Q: What does optPBE-vdW give for NiAs-type ScTe?
A: The mean atomic volume is 26.1 A^3/atom.

Task: estimate the LDA result for tetragonal CdHgSe2 (P-4m2, tetragonal) (m/n superlattice, m = 1, n = 1).
Answer: polycrystalline shear modulus in the Voigt-Reuss-Hill approximation 15.55 GPa, E_Hill 42.83 GPa, ν (Hill average) 0.377, polycrystalline longitudinal sound velocity 3.329 km s⁻¹, transverse sound velocity vt of the polycrystalline aggregate 1.479 km s⁻¹ and Debye temperature from elastic constants 164.6 K

Q: What does HSE06 give for tetragonal TaCoMo (P-4m2, tetragonal) (m/n superlattice, m = 2, n = 2) (remark: doubtful: it includes the strain energy of another functional's geometry)?
A: The formation energy from the elements is 0.28 eV atom⁻¹.

Q: What does r2SCAN give for CoNiSn (Cmcm) (remark: doubtful: the average over energy may be far from the value at the Fermi level itself, and can even change the other way)?
A: The density of states N(E) averaged over approximately EF ± 0.4 eV is 0.534 states/eV per atom.

Q: What does r2SCAN give for trigonal CrMoP2 (P-3m1, trigonal) (m/n superlattice, m = 1, n = 1)?
A: The formation energy from the elements is -0.52 eV atom⁻¹.

Task: estimate the LDA result for TlAgS (P4/nmm).
Answer: harmonic mean of the directional hole effective masses 0.648 m_0

Task: estimate the HISS result for In2BrCl (P4/mmm) (1 + 1 superlattice).
Answer: effective mass of electrons 0.33 m_0

Q: What does HSE06 give for rhombohedral Sc3InSe3S3 (R3, rhombohedral) (m/n superlattice, m = 1, n = 1)?
A: The formation energy from the elements is -1.63 eV atom⁻¹.

Q: What does HSE06 give for orthorhombic Ag2SiSSe2 (Cmc21, orthorhombic)?
A: The calculated electronic band gap is 1.85 eV.

Task: estimate the LDA result for V2Pd (P4/nmm).
Answer: 589 nm reflectivity 60.79 %, RI at 589 nm 3.145, k (589 nm) 3.861, RI at 193 nm 0.866 and k (193 nm) 2.254

Q: What does LDA (VWN) give for beta-Co?
A: The density of states N(E) averaged over approximately EF ± 0.4 eV is 1.263 states/eV per atom, the electron spin polarization in an energy window around EF is -46.94 % and the max. atomic spin moment ms is 1.593 μ_B.
When Co (cubic close-packed (fcc), nanocrystalline, Fm-3m) is measured, the ordered moment is 1.8 μB (film, 21.6 nm, for Co, 300 K, SQUID magnetometry).

Task: estimate the HSE06 result for rhombohedral SrZrN2 (R-3m, rhombohedral).
Answer: theoretical density 5.938 g/cm^3, mean nearest-neighbor separation 2.361 angstrom, lattice constant a 3.363 angstrom, lattice parameter c 17.72 angstrom and mean nearest-neighbour (NN) distance of zirconium for a coordination number of 6 2.271 angstrom
Measurements on it find a = 3.373, c = 17.676 Å (powder X-ray diffraction).